orthorhombic TiSi₃C₄ [Amm2] | LDA | computed E_g (direct): 1.609 eV
tetragonal LiO [P4₂/mnm], uniaxial strain ∥ [100]: -1.6% | HSE06 | computed E_g (direct): 5.951 eV | total energy per atom referenced to zero strain: 0.094 meV per atom | tension-positive uniaxial stress: -0.177 GPa; vs experimental value: unstrained LiO (P63/mmc): optical gap = 3.0 eV (powder, 295 K, UV/Vis diffuse reflectance)
Si5GeSn4 [I-4m2], at 4 GPa | PBEsol0+SOC | computed E_g (direct): 1.224 eV
GaN, uniaxially strained by +2.4% along [11-20], zero transverse strain | DD-r2SCANH | computed E_g (direct): 3.295 eV; vs experimental value: unstrained GaN (2H, P63mc): band gap = 3.44 eV (direct)
tetragonal HfPtO₄ [I4₁md], same cell size and shape as GePtO₄ | HSEsol | computed E_g (direct): 3.427 eV
trigonal ordered In₀.₁₂₅Ga₀.₈₇₅Se₀.₇₅S₀.₂₅ [P3m1], at p = 1 GPa | HSE06+D3(BJ) | computed E_g (direct): 1.787 eV
cubic LiNbOsSn [F-43m] | HSE03 | computed E_g (direct): 1.776 eV | hole effective mass (harmonic mean over directions): 0.452 m_e
trigonal LaYCN₂O₂ [P3m1], at p = 5 GPa | evGW0@PBEsol | computed E_g (direct): 5.620 eV
tetragonal K₂CaCdBi₂ [P-4m2] | HSEsol | computed E_g (direct): 0.594 eV
HgCd6SeTe6 [R3m] | r²SCAN | computed E_g (direct): 0.310 eV
orthorhombic BaLaCuS₂Se [Cmcm] | r2SCAN+D4 | computed E_g (direct): 1.681 eV
tetragonal InGa₂PAs₂ [I-4m2] | r2SCANh | computed E_g (direct): 1.383 eV
K2AgYI6 [R3] | HSE06 | computed E_g (direct): 3.890 eV
trigonal Rb₃ClBr₂ [P-3m1] | DD-r2SCANH | computed E_g (direct): 7.527 eV
SrZn2F6 [C2/m] | HSE06 | computed E_g (direct): 7.281 eV
theta-Al₂O₃, at p = 3 GPa | HLE16 | computed E_g (direct): 6.300 eV; vs experimental value: Al2O3 (α, corundum, R-3c) at ambient pressure: band gap = 8.75 eV
tetragonal K₂LiScI₂Br₄ [I4/m], +1.5% (110) biaxial strain | DD-r2SCANH | computed E_g (direct): 5.516 eV
orthorhombic SO₂Cl₂ [Fdd2], at p = 2 GPa | revTPSS | computed E_g (direct): 4.175 eV
Ga2AlP2As [I-4m2], -0.75% biaxial strain in the (001) plane | DD-RSH-CAM | computed E_g (direct): 2.338 eV
hexagonal SnCdSe₂ [P6₃mc], same cell size and shape as SnZnSe₂ | HSE06 | computed E_g (direct): 0.398 eV
SrLa2S2F4 [I4/mmm], -1% biaxial strain in the (001) plane | GW (G0W0@HSE06) | computed E_g (direct): 3.547 eV
W2CrS4Se2 [P3m1] | HSE12 | computed E_g (direct): 1.333 eV
Al6As5Sb [P-4m2] | B3PW91 | computed E_g (direct): 2.208 eV
MgGa2Se3Te [P1], +1.5% uniaxial strain along [010] | DD-RSH-CAM | computed E_g (direct): 2.912 eV